* PbO (space group Pnma): rVV10 calculated smallest direct gap 1.649 eV [measured: PbO (P4/nmm): smallest direct gap 2.84 eV (300 K, optical absorption)]
* tetragonal Al2NaLiS4 (space group I-4, #82), at the lattice parameters of LiAgAl2S4: DSH calculated smallest direct gap 5.907 eV
* orthorhombic Rb3KCl4F4 (space group Amm2, #38), +5.4% shear deformation between [001] and [100]: M08-HX calculated smallest direct gap 7.862 eV
* hexagonal LuHBr2 (space group P63/mmc, #194): rev-vdW-DF2+U+SOC calculated smallest direct gap 3.438 eV
* SnB2O3Cl2 (space group P31m): SCAN+rVV10 calculated smallest direct gap 3.773 eV
* α-GaAgO2, (0001) plane strained biaxially by -3%: TASK calculated smallest direct gap 2.775 eV [measured: unstrained GaAgO2 (β, cristobalite structure, Pna21): band gap 2.18 eV]
* cubic Zn3MgTe4 (space group P-43m, #215), (110) plane strained biaxially by -1.5%: DD-RSH-CAM calculated smallest direct gap 2.706 eV [measured: unstrained Zn3MgTe4 (alloy, F-43m): band gap 2.4 eV (UV-vis-NIR transmittance)]
* LiCo2GaSe4 (space group I-42m): ωB97X calculated smallest direct gap 7.838 eV, largest spin moment on one atom 2.548 μB
* orthorhombic ZnMgS2 (space group Pna21, #33): HSE06 hybrid DFT calculated smallest direct gap 4.036 eV
* monoclinic Ba2ICl3 (space group Cm, #8): DD-r²SCANH calculated smallest direct gap 6.735 eV
* monoclinic AlGa2Te3 (space group C2/m, #12), uniaxial [010] strain of +1.2%: HSE06+D3(BJ) calculated smallest direct gap 1.858 eV
* tetragonal Mg4RbSb3 (space group P4/mmm, #123): r²SCAN+D4 calculated smallest direct gap 1.448 eV
* B2AsSb (space group R3m), +3% uniaxial strain along [1-100]: SOGGA calculated smallest direct gap 0.980 eV
* monoclinic NbTaIn2O8 (space group P2, #3), (010) plane strained biaxially by +0.75%: N12-SX calculated smallest direct gap 5.260 eV
* trigonal B6NP5 (space group P3m1, #156): sX-LDA calculated smallest direct gap 1.400 eV
* trigonal AlB2N3 (space group P3m1, #156), 2.5 GPa: MN12-SX calculated smallest direct gap 5.927 eV